| compound | space group | case | expt. | theory | remark | result |
|---|---|---|---|---|---|---|
| HfVO4 (hafnium vanadium oxide) | Pc | spins ferromagnetic | - | PBEsol | - | magnetic moment 0.17 μB per atom |
| Ag3AsSe3 | R3c | -3% biaxial strain in the (0001) plane, other dimensions held | - | PET-MAD-S 1.6 (machine-learned potential) | - | energy relative to the unstrained cell 9.451 meV/atom; mean in-plane stress, positive in tension -2.189 GPa |
| InGaAlN3 | Cm | +3.38% shear strain between [001] and [010] | - | PBE | - | electron effective mass 0.13 electron masses |
| RbScNb2O6 | I-42m | - | - | PBE | - | formation energy -2.63 eV per atom |
| sulvanite copper niobium sulfide | - | - | - | PBEsol | - | bulk modulus 46 GPa |
| PbSSeSn | P4/mmm | - | - | PBE | without LO-TO splitting | highest zone-center phonon 98 cm⁻¹ |
| STO | Amm2 | at 4.5 GPa | SrTiO3 (cubic perovskite, Pm-3m) at ambient pressure: highest zone-centre phonon 546 cm⁻¹ (earlier experimental reports) | PBEsol | without LO-TO splitting | highest zone-center phonon 561 cm⁻¹ |
| AuAlTe2 | P-3m1 | - | - | MACE-MPA-0 (machine-learned potential) | without LO-TO splitting | highest zone-center phonon 195 cm⁻¹ |
| PbSnAs2 (lead tin arsenide) | R3m | - | - | PBE | - | volume 35.9 Å³ per atom |
| ordered In0.6Al0.4As | I-4m2 | on the lattice of In3Al2P5 | - | PBEsol | - | mean distance to the nearest neighbour 2.458 Å; mean distance from the As site to its 4 nearest neighbours 2.475 Å |
| Li2NbBiO6 | R3 | - | - | PBE | - | lowest optical phonon at the zone centre (negative if imaginary) 115.0 cm⁻¹; mean electronic relative permittivity 5.551; long-wavelength refractive index (mean over directions) 2.356 |
| InBNP | P3m1 | at 5 GPa | - | HSE06 | - | calculated band gap 0.73 eV |
| Ruddlesden-Popper strontium orthostannate | I4/mmm | - | Sr2SnO4 (Cmce): optical gap 4.6 eV (roughly, at an unstated temperature, by optical absorption) | LDA | - | calculated band gap 2.82 eV |
| Ru-Ni-Cu-Al compound Ru2Ni2CuAl5 | P2/m | -1.2% uniaxial strain along [001] | - | PBEsol | doubtful | uniaxial stress, positive in tension -2.465 GPa |
| ordered Zr0.5Ti0.5I4 | P2 | - | - | HSE06 | - | calculated band gap 1.90 eV |
| ReS2Se2Sn | P3m1 | - | - | LDA | doubtful: it includes the strain energy of another functional's geometry | formation energy -0.15 eV per atom |
| lithium indium oxide | P6_3/mmc | - | - | HSE06 | - | calculated smallest direct gap 3.478 eV |
| BN2Sc | P-62m | - | - | rev-vdW-DF2 | - | volume 10.7 Å³ per atom |
| molybdenum dioxide | - | 2D form, +2% biaxial strain in its plane | - | PBE | - | calculated smallest direct gap 1.595 eV |
| Mg-Cu compound Mg2Cu5 | I4/mmm | +3% biaxial strain in the (001) plane | - | PET-MAD-S 1.6 (machine-learned potential) | - | volume 13.8 Å³ per atom |
| Y-Ag-Al compound YAg2Al3 | P6/mmm | on the lattice of YNi2Al3 | - | MS2 | - | calculated band gap 0.00 eV |
| GeSb2S4 | R-3m | +1% biaxial strain in the (0001) plane | - | r2SCAN+rVV10 | - | strain normal to the (0001) plane -0.903 % |
| Pd3Co3GeSi2 | P-6 | - | - | RPBE | - | magnetic moment 0.24 μB per atom |
| CuSnO2 (copper tin oxide) | - | 2D form, +0.75% biaxial strain in its plane | - | PBEsol | - | energy relative to the unstrained cell 1.204 meV/atom; mean in-plane stress, positive in tension 0.825 N/m |
| Mn6AlGe (manganese aluminum germanide) | P4/mmm | - | - | PBE | not the ground state | volume 12.1 Å³ per atom |
| MoPt | P4/mmm | on the lattice of CoPt | - | r2SCAN | - | density of states within about 0.2 eV of the Fermi level 1.032 states/eV per atom; mean Fermi velocity 4.314 10⁵ m/s |
| GST-225 | Cm | -2% biaxial strain in the (001) plane | unstrained Ge2Sb2Te5 (trigonal, P-3m1): density 6.35 g/cm³ (single crystal, X-ray density) | PBE | - | lattice constant a 13.40 Å; lattice constant b 5.995 Å; lattice constant c 9.550 Å; density 6.077 g/cm³; mean distance to the nearest neighbour 2.853 Å; shortest distance from Sb to its first shell of neighbours 2.881 Å |
| La2MnAlO6 (lanthanum manganese aluminum oxide) | P4/mmm | - | - | PET-OMat-S (machine-learned potential) | - | shear modulus (Hill average) 82.29 GPa; Young's modulus (Hill average) 211.4 GPa; elastic constant C11 289.2 GPa; elastic constant C12 111.8 GPa; elastic constant C13 130.5 GPa; elastic constant C33 181.3 GPa |
| titania(B) | C2/m | - | TiO2 (rutile, P42/mnm): bulk modulus 215 GPa | PBEsol | - | bulk modulus 195 GPa |
| CoPdSi4 | R-3m | - | - | PBEsol | - | density of states within about 0.4 eV of the Fermi level 0.227 states/eV per atom |
| Pb3HgS4 (lead mercury sulfide) | R-3m | - | - | PBEsol | doubtful | electron effective mass 0.17 electron masses |
| ordered Sc0.25Al0.75N | Pm-3m | +1% uniaxial strain along [110] | - | PET-MAD-S 1.6 (machine-learned potential) | without LO-TO splitting | highest zone-center phonon 731 cm⁻¹ |